First-principles data

molybdenum tribromide (MoBr3) in C2/m, #12 by rVV10 => net magnetic moment μ 0.0 Bohr magnetons per atom
Mn2CoGa in F-43m, +2.4% biaxial strain in the (001) plane by DFT-LDA (remark: doubtful) => net magnetic moment μ 0.5 Bohr magnetons per atom; vs experiment: Mn2CoGa (F-43m): net moment 0.512 μB/atom (at 2 K, by magnetometry, on a single crystal)
VInSbF6 in P3, #143, biaxially strained by +1% in the (0001) plane by r2SCAN meta-GGA => net magnetic moment μ 0.3 Bohr magnetons per atom
Ti2PdAl3 in R-3m, #166, at the lattice parameters of Zr2PdAl3 by WC => net magnetic moment μ 0.3 Bohr magnetons per atom
NiRu in Pm-3m, #221, at the lattice parameters of NiMn by r2SCAN+SOC => net magnetic moment μ 0.0 Bohr magnetons per atom
BaCoNiAs2 in I-4m2, on the lattice of BaCoNiP2 by HSE06 hybrid DFT => net magnetic moment μ 0.4 Bohr magnetons per atom
Co3Ni in Pm-3m, at 6 GPa by DFT (PBEsol) => net magnetic moment μ 1.4 Bohr magnetons per atom
CrHfAs2 in P-3m1, #164 by r2SCAN meta-GGA => net magnetic moment μ 0.0 Bohr magnetons per atom